PBEsol run on GeO6TiZr (space group P321) finished: K_0 = 208 GPa
r²SCAN run on Na-Ca-Zn-Ga compound NaCa2Zn2Ga9 (space group Immm) finished: K_0 = 56 GPa
r²SCAN run on Cu18Ga8GdIn9O36 (space group P3m1) finished: K_0 = 150 GPa
r²SCAN run on rubidium iridium oxide Rb2Ir3O8 (space group C2/m) finished: K_0 = 73 GPa
r²SCAN run on NaGaSi2O6 (space group Pbca) finished: K_0 = 135 GPa [experiment: NaGaSi2O6 (clinopyroxene, C2/c): bulk modulus = 122 GPa (300 K)]
r2SCAN+rVV10 run on AlB2-type Si2Th finished: K_0 = 117 GPa
r²SCAN run on tantalum vanadium nitride TaVN2 (space group P-6m2) finished: K_0 = 347 GPa
r²SCAN run on yttrium nickel rhodium antimonide Y3Ni2RhSb3 (space group P3m1) finished: K_0 = 100 GPa
r²SCAN run on NaCaP (space group P-62m) finished: K_0 = 46 GPa
r²SCAN run on NiMn7O16 (space group P2/m) finished: K_0 = 246 GPa
r²SCAN run on niobium nitride Nb7N9 (space group P3121) finished: K_0 = 260 GPa
r²SCAN run on strontium beryllium fluoride SrBeF4 (space group I41/a) finished: K_0 = 82 GPa
r²SCAN run on potassium iridium oxide KIr2O4 (space group Pmmn) finished: K_0 = 83 GPa
r²SCAN run on manganese iron chromium nitride Mn2FeCr5N8 (space group P4/mmm) finished: K_0 = 249 GPa
r2SCAN+rVV10 run on D022 Al3Ta (space group I4/mmm) finished: K_0 = 145 GPa
r2SCAN+U+rVV10 run on potassium hafnium molybdenum oxide K2HfMo2O9 (space group P42/m) finished: K_0 = 18 GPa